[PBEsol+DMFT] RuCo6Ag3 [P3m1], +1.2% uniaxial strain along [1-100]: calculated energy band gap = 0.00 eV
[r2SCAN] MnFe5CoGe [Cm]: mean density of states in a window of roughly ±0.4 eV centred on EF = 0.592 states/eV per atom, spin polarisation near the Fermi level = -24.92 %, maximum site-projected spin moment = 2.947 μ_B
[r2SCAN] BaSrAg2AsSb [Imm2]: V/N = 28.4 Å³/atom
[PBEsol] K3Ag2AuAs2 [C2/m], -2.4% biaxial strain in the (001) plane: me* = 0.17 m_e
[PBEsol] Ga2BAs3 [Cmc21] (remark: doubtful: the gap is so narrow that the bands may be inverted): me* = 0.17 m_e
[HSE06] Cr4AlN3 [P63/mmc]: calculated energy band gap = 0.00 eV
[rMS-RPBEl] zinc metastannate (ZnSnO3) [R32]: me* = 0.18 m_e
[PET-OMAD-S (machine-learned potential)] InPbSb [R3m]: V/N = 30.5 Å³/atom
[HSE06] Cu2GaAlSe4 [Aem2], +1.2% biaxial strain in the (001) plane: calculated energy band gap = 0.83 eV [experimental value: unstrained CuAl0.5Ga0.5Se2 (alloy): band gap = 2.21 eV (single crystal, 10 K, from A exciton series, wavelength-modulated reflectivity)]
[PET-MAD-S 1.6 (machine-learned potential)] GaNbCN [P-6m2]: V/N = 10.5 Å³/atom
[LDA] HfInSe2 [R-3m] (remark: doubtful: it includes the strain energy of another functional's geometry): formation enthalpy = -0.90 eV/atom
[SCAN0] AlBrI2 [P-1]: calculated minimum direct band gap = 5.293 eV
[r2SCAN+rVV10] lead carbonate (PbCO3) [Pmmn]: optical absorption threshold at 10 per micron = 4.404 eV, power reflection coefficient at 589 nm = 13.80 %, refractive index at a wavelength of 589 nm = 2.182, extinction coefficient at 589 nm = 0.000, refractive index at a wavelength of 193 nm = 2.390, extinction coefficient at 193 nm = 1.334 [experimental value: PbCO3 (cerussite, Pnma): refractive index = 2.08 (at 589 nm)]
[LAK] Li3SbSe4 [I4/mmm] (remark: doubtful: it includes the strain energy of another functional's geometry): formation enthalpy = -0.67 eV/atom
[r2SCAN] lead titanate (PbTiO3) [Amm2]: formation enthalpy = -2.58 eV/atom [experimental value: PbTiO3 (P4mm): formation enthalpy = -1191 kJ/mol (single crystal, 298 K, Knudsen effusion mass spectrometry with DSC heat capacities)]
[PBEsol] RbVN2 [Fd-3m] (remark: doubtful): mean electronic dielectric constant ε∞ = 18.79, n∞ (orientational average) = 4.335